Hf2SnS4TeSe in Cm, #8, +1.12% shear deformation between [100] and [010] by r2SCAN+D3(BJ) -> calculated electronic band gap 0.00 eV
stannite-type Cu2HgSnSe4, +1% [110] uniaxial strain by HSE -> calculated electronic band gap 0.29 eV [experiment: unstrained Cu2HgSnSe4 (tetragonal, I-42m): band gap = 0.17 eV]
TlGaO2Cl2 in C2/c, #15 by r2SCAN+D4 -> ΔEf -1.31 eV/atom
Be5CdTe6 in P31m, #157 by GGA-PBEsol (remark: doubtful) -> CBM effective mass 0.70 m_0
CrGa2S4 in P-3m1, #164 by PBEsol+DMFT -> calculated electronic band gap 0.00 eV
monoclinic arsenic telluride, -3% [001] uniaxial strain by HSE06+D3(BJ) -> calculated minimum direct band gap 0.734 eV, energy relative to the unstrained structure 3.660 meV per atom, uniaxial normal stress (compression negative) -1.410 GPa [experiment: unstrained As2Te3 (C2/m): band gap = 1.0 eV (298 K)]
BaPdO3 in P6_3mc, #186 by r²SCAN -> ΔEf -1.65 eV/atom
NaYIn2Cl6 in R3, #146 by HSE -> calculated electronic band gap 4.63 eV
ordered In0.2Ga0.6Al0.2Sb in R3m, #160, biaxially strained by +1% in the (0001) plane by r²SCAN (remark: without LO-TO splitting) -> ω_max(Γ) 318 cm⁻¹
alpha-silicon nitride, +4.5% shear deformation between [0001] and [11-20] by GGA-PBEsol -> static dielectric constant 8.3 [experiment: unstrained Si3N4 (α, P31c): static permittivity = 7.68 (CVD, at 35 GHz, density 3.15 g/cm3)]
C15 TaCr2, biaxially strained by +1.5% in the (111) plane by HSE -> lowest Γ-point phonon frequency excluding acoustic modes (imaginary reported as negative) 148.8 cm⁻¹
CaAg5Mg in I-4m2 by r²SCAN -> room-temperature resistivity 7.3 μΩ-cm
Ni3Si (trinickel silicide) in I4/mmm, #139 by HSE (remark: doubtful: it includes the strain energy of another functional's geometry) -> ΔEf -0.37 eV/atom [experiment: Ni3Si (Pm-3m): formation enthalpy = -149.1 kJ/mol (298 K)]
ordered Zn0.75Cd0.25SbP in P1, #1 by r²SCAN -> mean Zn–neighbor distance (4 nearest neighbors) 2.638 Å
HgTe in F-43m, at 1 GPa by GGA-PBEsol (remark: without LO-TO splitting) -> ω_max(Γ) 115 cm⁻¹ [experiment: HgTe (zinc blende, F-43m): highest zone-centre phonon = 116 cm⁻¹ (film, 1.5 K, resonant Raman scattering)]
Mo2Al3 in C2/m, #12 by HSE -> lowest Γ-point phonon frequency excluding acoustic modes (imaginary reported as negative) 158.9 cm⁻¹
ordered Ta0.75Nb0.25AsS in Pm, #6 by GGA-PBEsol -> ΔEf -0.59 eV/atom
SrSb3 in C2/m, #12 by r2SCAN+SOC -> DOS within ~0.2 eV of EF 0.065 states/eV per atom
ordered Sr0.25Ba0.75S in P4/mmm, #123 by GGA-PBEsol (remark: without LO-TO splitting) -> ω_max(Γ) 246 cm⁻¹
Hf2ZrGeO8 in I-42m, #121 by HISS -> calculated minimum direct band gap 7.023 eV
kesterite CZTSe in I-4, #82, +4.5% shear deformation between [110] and [001] by HSE -> calculated electronic band gap 0.83 eV [experiment: unstrained Cu2ZnSnSe4 (kesterite, I-4): band gap = 1.05 eV (direct, at zone centre, diffuse reflectance and transmission)]
ReSn4 in Fmmm, #69, at the lattice parameters of MnSn4 by optPBE-vdW -> DOS within ~0.4 eV of EF 0.548 states/eV per atom
Li2Cd2PAs in R3m by r²SCAN -> mh* (harmonic average over directions) 0.153 m_0
Ge8SiC in Imm2, #44, -3.6% biaxial strain parallel to (001), zero out-of-plane strain by r²SCAN -> average nearest-neighbor distance 2.275 Å, smallest first-neighbour distance of carbon 2.122 Å, longest center-to-vertex distance in the C coordination polyhedron 2.122 Å